Simulation summary

TaNb3P4 [P1], Cm order | r2SCAN meta-GGA (remark: doubtful: it includes the strain energy of another functional's geometry) | energy relative to the C2 order -0.013 meV/atom
Pb2ZrRuO6 [P4/mmm] | DFT (PBE) | lowest optical phonon at the zone centre (negative if imaginary) -107.7 cm⁻¹
PtTiHfSe6 [P3m1], +1.5% isotropic strain within the (0001) plane | DFT-LDA | density of states within about 0.2 eV of the Fermi level 0.264 states/eV per atom
Sc2AlN3 [P-3m1] | DFT (PBEsol) | hole mass (harmonic mean over directions) 0.442 m_e
cubic lanthanum aluminum oxide [Pm-3m], uniaxially strained by -1.5% along [111] | SevenNet-l3i5 (machine-learned potential) | lowest optical phonon at the zone centre (negative if imaginary) 119.8 cm⁻¹
trigonal selenium | HSE06@PBE | computed smallest direct gap 1.712 eV; vs experiment: smallest direct gap = 1.95 eV (at an unstated temperature)
SnMgK2F6 [C2/m] | r2SCAN+rVV10 (remark: doubtful) | mean electron mass 0.89 m_e
AlMoCo6 [P-6m2], +0.8% biaxial strain in the (11-20) plane | EAM (force field) | volume 12.4 Å³/atom
Ag3InO2 [R-3m] | PBE+D3(BJ) | density of states within about 0.2 eV of the Fermi level 0.145 states/eV per atom
NiCr2Se4 [Fd-3m], -0.75% uniaxial strain along [001] | MACE-MPA-0 (machine-learned potential) | energy relative to the unstrained cell 0.242 meV/atom | uniaxial stress, positive in tension -0.526 GPa
BaSe [Fm-3m], on the lattice of BaTe | DFT (PBEsol) | static permittivity 24.9
LaB2 [I4/mmm] | r2SCAN meta-GGA | volume 19.3 Å³/atom